## BaSrAsBr (R3m)
PET-MAD-S 1.6 (machine-learned potential) results
average volume per atom: 36 Å3/atom

## CaMg3O4 (Cmmm, no. 65)
rigid-ion Morse (force field) results
average volume per atom: 11 Å3/atom

## HfZrSn (P4/nmm)
BEEF-vdW results
average volume per atom: 23 Å3/atom

## SrBa2H3O3Br3 (R3, no. 146), +1% uniaxial strain parallel to [11-20]
r²SCAN results
average volume per atom: 21 Å3/atom

## PtHf3S7Te (R3m, no. 160)
PBEsol results
average volume per atom: 22 Å3/atom

## InPd2F8 (C2/m, no. 12)
PET-MAD-S 1.6 (machine-learned potential) results
average volume per atom: 14 Å3/atom

## sodium telluride (P4/nmm, no. 129)
HSE06 results
average volume per atom: 30 Å3/atom
measured: Na2Te (Fm-3m): volume 32.60 Å³/atom (diffraction)

## Al2Ga3TlAs6 (P3m1, no. 156)
PBEsol results
average volume per atom: 24 Å3/atom

## Nb3Ti4 (R-3m, no. 166)
mBEEF results
average volume per atom: 17 Å3/atom

## spinel hafnium(IV) nitride
PBEsol results
average volume per atom: 13 Å3/atom
measured: Hf3N4 (I-43d): volume 10.75 Å³/atom (diffraction)

## ZrSc2Te4 (Cmmm, no. 65)
HSE06 results
average volume per atom: 28 Å3/atom

## Cd4SSe2Te (P-4m2, no. 115), at 4 gigapascals
PBEsol+D3(BJ)-ATM results
average volume per atom: 26 Å3/atom

## AlPtSr2 (Amm2, no. 38)
HSE06 results
average volume per atom: 30 Å3/atom

## RuNiLaGe2 (I-4m2, no. 119)
PBEsol results
average volume per atom: 18 Å3/atom

## WSnCu6SeS7 (R3m, no. 160)
PET-MAD-S 1.6 (machine-learned potential) results
average volume per atom: 20 Å3/atom

## Al3PtZr3Si2 (P-62m, no. 189)
vdW-DF3-opt1 results
average volume per atom: 17 Å3/atom

## SnZnAsSb (Cc, no. 9)
PBEsol results
average volume per atom: 28 Å3/atom

## SrCa2Ga4 (Immm)
PBEsol results
average volume per atom: 25 Å3/atom

## ordered Hf1.5Ti0.5Pd (P4mm, no. 99), biaxial ε∥ = -1.6%, (001) plane
HSE12s results
average volume per atom: 18 Å3/atom

## Zn4BeSeTe4 (Imm2, no. 44)
MACE-MPA-0 (machine-learned potential) results
average volume per atom: 27 Å3/atom

## PtCu2Ti (P4mm, no. 99)
r²SCAN results
average volume per atom: 14 Å3/atom

## AgPtBa2N (P4/mmm, no. 123)
HSE06 results
average volume per atom: 26 Å3/atom

## Hg3Cd3Se2Te2S2 (Cm, no. 8)
r²SCAN results
average volume per atom: 30 Å3/atom

## tetragonal potassium bifluoride
SevenNet-0 (machine-learned potential) results
average volume per atom: 14 Å3/atom
measured: volume 13.68 Å³/atom (diffraction)

## PbGeSi3 (R3m, no. 160)
HSEsol results
average volume per atom: 24 Å3/atom

## ZrRhCuSi2 (I-4m2)
revTPSS results
average volume per atom: 15 Å3/atom

## Al2GaInN4 (P-42m, no. 111), biaxial ε∥ = +2.4%, (110) plane
PET-OMat-S (machine-learned potential) results
average volume per atom: 13 Å3/atom

## NaPN2 (Fd-3m, no. 227)
HSE06 results
average volume per atom: 12 Å3/atom
measured: NaPN2 (I-42d): volume 10.78 Å³/atom (diffraction)

## NiAs-type magnesium selenide, biaxial ε∥ = +3%, (0001) plane
MACE-MPA-0 (machine-learned potential) results
average volume per atom: 22 Å3/atom

## calcium peroxide (Pa-3, no. 205)
r²SCAN results
average volume per atom: 13 Å3/atom

## HgCu2CdBa (F222, no. 22)
PET-MAD-S 1.6 (machine-learned potential) results
average volume per atom: 23 Å3/atom

## SnHfO3 (R3m)
PET-MAD-S 1.6+D3(BJ) (machine-learned potential) results
average volume per atom: 14 Å3/atom